Simulation summary

formula & symmetry & case & theory & theoretical direct gap E$_g$,dir [eV] & expt. \\
\hline
A-type Y2O3 & P-3m1 & (0001) surface, 5.9 Å film & WC & 4.160 & bulk Y2O3 (Ia-3): band gap 5.6 eV (approximate) \\
tetragonal ordered CdS$_{0.5}$Se$_{0.5}$ & P4/mmm & (110) face, 5.5-Å-thick slab & DFT-PBEsol & 1.580 & - \\
tetragonal sodium lanthanum oxide (NaLaO$_2$) & I4$_1$/amd & (001) face, 8.5-Å-thick slab & HSE06@PBE & 3.302 & - \\
anatase-type ZrO2 & I41/amd & (001) surface, 16.2 Å film & HSE06@PBE & 5.184 & bulk ZrO2 (monoclinic, P21/c): smallest direct gap 5.3 eV (electron energy loss spectroscopy) \\
trigonal calcium cadmium arsenide (CaCd$_2$As$_2$) & P$\bar{3}$m1 & (11$\bar{2}$0) face, 8.7-Å-thick slab & hybrid DFT (HSE06) & 1.069 & - \\
monoclinic scandium indium aluminum nitride (Sc$_2$InAlN$_4$) & C2/m & - & DFT-PBE & 1.851 & - \\
hexagonal gallium selenide (Ga$_2$Se$_3$) & P6$_1$22 & (0001) face, 6.4-Å-thick slab & HSE06@PBE & 2.802 & bulk Ga2Se3 (α, sphalerite, F-43m): smallest direct gap 2.1 eV \\
GaBP2 & P3m1 & (11-20) surface, 3.5 Å film & hybrid DFT (HSE06) & 2.049 & - \\